[PBE] β-Ge3N4 [P6_3/m]: ΔHf = 0.0 eV per atom; vs experiment: Ge3N4 (phase not stated): formation enthalpy = -15.7 kcal/mol (298 K)
[PBE+D3(BJ)] HfSSe3Sn [P3m1], +2% biaxial strain in the (0001) plane: atomic volume = 25 Å³ per atom
[PBEsol] AlLa2O6Sc [P4/mbm]: E − E(I4/m ordering) = 13.97 meV per atom
[r2SCAN] Hg2MoO4, nanosheet: ionization potential = 7.3 eV
[PET-OMAD-S (machine-learned potential)] CdHgTe3Zn [P3m1], -0.8% uniaxial strain along [11-20]: E_strain = 0.242 meV per atom, uniaxial normal stress (compression negative) = -0.313 GPa
[PBEsol] HfNZr [Cmmm], at 8 GPa: density of states at the Fermi level = 0.467 states/eV per atom
[HSE06] Bi2MnTe4, nanosheet: electron affinity χ = 4.0 eV
[WC] GdN3Y2 [P-3m1]: largest local magnetic moment (spin contribution) = 6.940 μ_B
[PBEsol] GeS4Sn [I-4], +2.4% uniaxial strain along [100], other dimensions held: calculated direct gap Eg,dir = 2.037 eV
[PET-OMat-S (machine-learned potential)] cubic perovskite CuF3Rb, on the lattice of RbFeF3: arithmetic mean of the Voigt and Reuss shear moduli = 25.08 GPa, VRH-averaged elastic modulus E = 64.19 GPa, c11 = 71.78 GPa, c12 = 36.93 GPa, c44 = 32.02 GPa
[PBE+D3] AlGa3B4N4P4 [P-6m2], +3% biaxial strain in the (0001) plane (remark: doubtful: the gap is so narrow that the bands may be inverted): hole effective mass mh* harmonically averaged over directions = 1.131 m₀
[vdW-DF-cx] As3In4P [Pmm2], +1.2% biaxial strain in the (001) plane: E_strain = 1.660 meV per atom, mean in-plane stress σ∥ (positive = tensile) = 0.786 GPa
[PET-OMat-S (machine-learned potential)] CdMg3S4 [Pm-3m] (remark: without LO-TO splitting): ω_max(Γ) = 282 cm^-1
[PET-OMat-S (machine-learned potential)] Li2O2Pd [Immm], +3% biaxial strain in the (100) plane, other dimensions held (remark: without LO-TO splitting): ω_max(Γ) = 512 cm^-1
[PBE0] AlIn5N6 [P31m]: calculated band gap = 2.0 eV
[PBEsol] AuGeLu [P6_3mc], -0.5% uniaxial strain along [0001]: E_strain = 0.242 meV per atom, uniaxial normal stress (compression negative) = -0.759 GPa
[PBEsol] K2NaGaAs2 [Ibam], -1% biaxial strain in the (001) plane: softest optical mode frequency at q = 0 (negative if unstable) = 74.71 cm^-1
[GFN1-xTB (tight binding)] Ag [Fm-3m]: arithmetic mean of the Voigt and Reuss shear moduli = 23.98 GPa, VRH-averaged elastic modulus E = 67.18 GPa, c11 = 133.5 GPa, c12 = 102.9 GPa, c44 = 32.40 GPa, polycrystalline Poisson's ratio ν (Hill average) = 0.401; vs experiment: shear modulus = 27 GPa (approximate), Young's modulus = 80 GPa (fcc), C11 = 122.2 GPa, C12 = 97.3 GPa (0 K, adiabatic), C44 = 46.1 GPa (single crystal), Poisson's ratio = 0.37 (fcc)
[MACE-MPA-0 (machine-learned potential)] CaCdCo4O8 [F-43m], at 20 GPa: atomic volume = 10 Å³ per atom
[vdW-DF-cx] CrMn2O4 [C2/c]: ΔHf = -1.9 eV per atom
[PBEsol] CdMg2O6Zn3 [R3], -1.2% uniaxial strain along [0001]: a-axis lattice constant = 5.760 Å, unit-cell parameter c = 15.52 Å, volumetric mass density = 5.063 g/cm3, average nearest-neighbor distance = 1.980 Å, shortest Cd–neighbor distance in the first coordination shell = 2.156 Å, d_max from Cd to its first coordination shell = 2.201 Å
[LDA] PdSeTe [P3m1] (remark: doubtful): mean carrier speed at the Fermi energy = 5.887 10⁵ m/s
[PBE] Br6Cs5Rb [P2/m], -2.4% uniaxial strain along [100]: atomic volume = 41 Å³ per atom
[PET-MAD-S 1.6 (machine-learned potential)] Mo3W5 [P2]: atomic volume = 16 Å³ per atom
[r2SCAN] BaGe2O5 [P-1]: ΔHf = -2.2 eV per atom
[PET-MAD-S 1.6 (machine-learned potential)] Bi2O8TiW [C2]: softest optical mode frequency at q = 0 (negative if unstable) = 62.47 cm^-1
[PBE] Ge7Sn [Cm], -2% biaxial strain in the (001) plane: density of states within about 0.2 eV of the Fermi energy = 0.042 states/eV per atom, E_strain = 7.330 meV per atom, mean in-plane stress σ∥ (positive = tensile) = -2.370 GPa
[PBEsol] Cd2SeTe [P-4m2], +1% biaxial strain in the (001) plane: E_strain = 0.684 meV per atom, mean in-plane stress σ∥ (positive = tensile) = 0.406 GPa
[PW91] As2Ga5P3 [R3m], +1.2% biaxial strain in the (0001) plane: hole effective mass mh* harmonically averaged over directions = 0.126 m₀
[PBEsol] Al8Fe4Th [I4/mmm]: transverse elastic wave velocity in the polycrystal = 3.982 km/s, Debye temperature from elastic wave velocities = 537.2 K
[optB88-vdW] W2MoSi6 [C222] (remark: doubtful): arithmetic mean of the Voigt and Reuss shear moduli = 137.3 GPa, VRH-averaged elastic modulus E = 334.8 GPa, polycrystalline Poisson's ratio ν (Hill average) = 0.219, polycrystalline P-wave velocity = 6.713 km/s, transverse elastic wave velocity in the polycrystal = 4.027 km/s, Debye temperature from elastic wave velocities = 553.3 K
[mBJ] AsGa2P [Pmn2_1], +1% biaxial strain in the (001) plane (remark: doubtful): CBM effective mass = 0.22 m₀